La4SnSe3 (space group I4/mmm), -0.8% uniaxial strain along [100] | MACE-MPA-0 (machine-learned potential) (remark: without LO-TO splitting) | highest zone-center phonon 165 cm⁻¹
cubic InRh$_{2}$Mg (space group Fm-3m) | PBEsol (remark: without LO-TO splitting) | highest zone-center phonon 286 cm⁻¹
hexagonal AlNiZr (space group P6$_{3}$/mmc) | PET-OMat-S (machine-learned potential) (remark: without LO-TO splitting) | highest zone-center phonon 349 cm⁻¹
RbK2TlCl4 (space group P2/m) | HSE06 (remark: without LO-TO splitting) | highest zone-center phonon 145 cm⁻¹
trigonal PbSn$_{2}$Si (space group P3m1), cell parameters taken from Sn$_{2}$GeSi | r2SCAN (remark: without LO-TO splitting) | highest zone-center phonon 478 cm⁻¹
trigonal SnGa$_{2}$Ni$_{2}$ (space group P-3m1), -4.5% biaxial strain in (0001), no Poisson relaxation | r2SCAN (remark: without LO-TO splitting) | highest zone-center phonon 286 cm⁻¹
ScTiPt2 (space group P4/mmm) | PET-OMat-S (machine-learned potential) (remark: without LO-TO splitting) | highest zone-center phonon 269 cm⁻¹
rhombohedral Cd$_{4}$HgSeTe$_{4}$ (space group R3m), +1.5% biaxial strain in (0001), no Poisson relaxation | SevenNet-l3i5 (machine-learned potential) (remark: without LO-TO splitting) | highest zone-center phonon 161 cm⁻¹
rhombohedral ZrSi$_{3}$C$_{4}$ (space group R3m) | MACE-MPA-0 (machine-learned potential) (remark: without LO-TO splitting) | highest zone-center phonon 788 cm⁻¹
tetragonal Ni$_{2}$FeMn$_{3}$ (space group P4/mmm), -1.5% isotropic strain within the (110) plane | r2SCAN (remark: without LO-TO splitting) | highest zone-center phonon 321 cm⁻¹
trigonal Mo$_{2}$SSe$_{2}$Te (space group P3m1) | r²SCAN+rVV10 (remark: without LO-TO splitting) | highest zone-center phonon 365 cm⁻¹
CdZn4S3Te2 (space group Imm2) | HSE06 (remark: without LO-TO splitting) | highest zone-center phonon 300 cm⁻¹
HfPtGe2 (space group P4/nmm) | r2SCAN (remark: without LO-TO splitting) | highest zone-center phonon 212 cm⁻¹
tetragonal GaAg$_{2}$BS$_{4}$ (space group I-4) | PBEsol (remark: without LO-TO splitting) | highest zone-center phonon 613 cm⁻¹
orthorhombic ZrGeO$_{4}$ (zirconium orthogermanate) (space group Cmmm), at 6 gigapascals | PBEsol (remark: without LO-TO splitting) | highest zone-center phonon 814 cm⁻¹; vs experiment: ZrGeO4 (I41/a) at ambient pressure: highest zone-centre phonon 802 cm⁻¹ (powder, Raman spectroscopy)
defect chalcopyrite manganese selenogallate, -2.4% isotropic strain within the (001) plane | B3LYP (remark: without LO-TO splitting) | highest zone-center phonon 241 cm⁻¹; vs experiment: unstrained MnGa2Se4 (I-4): highest zone-centre phonon 255.3 cm⁻¹ (single crystal, 295 K, polarised Raman)